triclinic C$_9$H$_5$N (P$\bar{1}$, no. 2), at p = 1 GPa by r²SCAN+D3(BJ) → largest H–ligand distance in the first coordination shell 1.084 Å, ΔV/V$_0$ -7.662 %
monoclinic In$_2$NbO$_8$V (P2, no. 3) by PBEsol → effective mass of electrons 2.18 m0
Au3In2 (P-3m1), +1.6% biaxial strain in the (10-10) plane by MACE-MPA-0 (machine-learned potential) → V/N 22.2 Å3/atom
tetragonal AgIn$_5$ (I4/mcm, no. 140) by SevenNet-l3i5 (machine-learned potential) (remark: without LO-TO splitting) → highest-frequency Γ mode without LO–TO splitting 104 1/cm
Ag3PO4 (P-43m) by HSE06 → calculated lowest direct bandgap 2.923 eV
w-indium nitride by HSE06 → calculated E$_g$ 0.73 eV; vs experiment: band gap = 0.7 eV (300 K, direct)
rutile (titanium dioxide) by GW (G0W0@PBEsol) → calculated lowest direct bandgap 3.348 eV; vs experiment: smallest direct gap = 3.2 eV (rutile)
triclinic Cl$_{10}$H$_6$Pb$_4$Si$_4$ (P$\bar{1}$, no. 2), at p = 4.5 GPa by LDA → calculated lowest direct bandgap 2.108 eV
orthorhombic Hg$_3$S$_4$Zn (Amm2, no. 38) by MACE-MPA-0 (machine-learned potential) → Voigt–Reuss–Hill shear modulus 17.84 GPa, VRH Young's modulus 47.98 GPa, ν (Hill average) 0.345, longitudinal wave speed c$_L$ in a polycrystal 3.393 km/s, polycrystalline transverse sound velocity 1.651 km/s, θ$_D$ from elastic constants 188.3 K
hexagonal Ga$_2$Mg$_6$Ni (P$\bar{6}$2m, no. 189) by MS2 (remark: doubtful: it includes the strain energy of another functional's geometry) → formation energy per atom -0.11 eV/atom
rhombohedral C$_2$NiO$_6$Pb (R$\bar{3}$m, no. 166) by optB88-vdW → hole effective mass m$_h$* harmonically averaged over directions 3.167 m0, highest spin magnetic moment among all atomic sites 1.617 μB
Mg2Pt2Ga3 (C2/m) by r²SCAN → ⟨d⟩ from the Pt site to its 10 NNs 2.707 Å
C38-type manganese aluminum germanide by PBEsol → net magnetization 0.59 μB per atom; vs experiment: saturation moment per atom = 0.567 μB (Cu2Sb type, spontaneous moment)
FeCl3, sheet by r²SCAN (remark: not the ground state) → highest spin magnetic moment among all atomic sites 3.993 μB
ZrCo5NiGe6 (Cmm2) by r²SCAN → largest Ge–ligand distance in the first coordination shell 2.641 Å
Al2NbVO8 (Pmma), +2.4% biaxial strain in the (001) plane by PBEsol (remark: doubtful) → effective mass of electrons 4.03 m0
Ni5Cu3 (R-3m) by r²SCAN → mean density of states in a window of roughly ±0.2 eV centred on E$_F$ 0.889 states/eV per atom, highest spin magnetic moment among all atomic sites 0.614 μB
Ce2Ag2O2TeS (Imma) by PBEsol → calculated E$_g$ 0.00 eV
tetragonal FeNb$_2$Ni$_9$ (P4/mmm, no. 123) by MACE-MPA-0 (machine-learned potential) → Voigt–Reuss–Hill shear modulus 87.16 GPa, VRH Young's modulus 229.3 GPa, elastic constant C$_{11}$ 302.1 GPa, elastic constant C$_{12}$ 165.8 GPa, elastic constant C$_{13}$ 162.8 GPa, elastic constant C$_{33}$ 278.9 GPa
tetragonal AgGa$_5$In (P4/mmm, no. 123), +1.2% (110) biaxial strain by PBEsol (remark: doubtful) → strain-induced change in total energy -1.150 meV/atom
orthorhombic carbon disulfide (Cmce, no. 64) by r²SCAN-L (remark: doubtful) → effective mass of electrons 1.76 m0
rhombohedral PSnTe$_3$ (R$\bar{3}$, no. 148) by SevenNet-l3i5 (machine-learned potential) (remark: doubtful: it includes the strain energy of another functional's geometry) → formation energy per atom 0.07 eV/atom
cubic AlInTe$_3$ (Pm$\bar{3}$m, no. 221) by HSE06 (remark: doubtful) → mean density of states in a window of roughly ±0.2 eV centred on E$_F$ 0.413 states/eV per atom
ScAlCl6, nanosheet, ε_biax = +1.5% in plane by SCAN → electron affinity 4.15 eV
orthorhombic Ge$_2$Hf$_2$TaV (Immm, no. 71) by r²SCAN → lattice parameter along the a axis 3.654 Å, unit cell dimension b 3.884 Å, c 14.58 Å, density 11.78 g/cm3, avg. NN distance r$_{NN}$ 2.686 Å
PbNbO3 (Pm-3m), on the lattice of PbTiO3 by PBEsol+DMFT → highest long-lived on-site d-electron moment in the paramagnetic (PM) phase 0.148 μB, maximum equal-time d-shell moment 1.483 μB, quasiparticle mass enhancement 1.154
cubic Cl$_6$TiY (Fm$\bar{3}$m, no. 225) by revTPSS → net magnetization 0.12 μB per atom
monoclinic GaO$_3$Sc (C2/c, no. 15) by SevenNet-l3i5 (machine-learned potential) → Voigt–Reuss–Hill shear modulus 62.85 GPa, VRH Young's modulus 165.2 GPa, ν (Hill average) 0.314, longitudinal wave speed c$_L$ in a polycrystal 7.214 km/s, polycrystalline transverse sound velocity 3.756 km/s, θ$_D$ from elastic constants 544.6 K
rhombohedral Mn$_3$O$_6$W (R$\bar{3}$, no. 148), uniaxial strain ∥ [11$\bar{2}$0]: -1% by TASK (remark: not the ground state) → highest spin magnetic moment among all atomic sites 4.594 μB; vs experiment: unstrained Mn3O6W (Ni3TeO6-type, R3): ordered moment = 4.4 μB (for Mn, 5 K, neutron powder diffraction)
tetragonal La$_2$N$_2$Se$_2$Zr (I4/mmm, no. 139) by HSE06 → calculated lowest direct bandgap 1.557 eV
trigonal Cu$_2$Pt (P$\bar{3}$m1, no. 164) by LDA → mean density of states in a window of roughly ±0.2 eV centred on E$_F$ 0.343 states/eV per atom, mean Fermi velocity ⟨v$_F$⟩ 8.509 10⁵ m/s, Voigt–Reuss–Hill shear modulus 86.20 GPa, VRH Young's modulus 230.5 GPa, elastic constant C$_{11}$ 411.9 GPa, elastic constant C$_{12}$ 174.8 GPa
tetragonal CdPb$_2$SeTe$_2$ (I4/mmm, no. 139) by LDA → formation energy per atom -0.33 eV/atom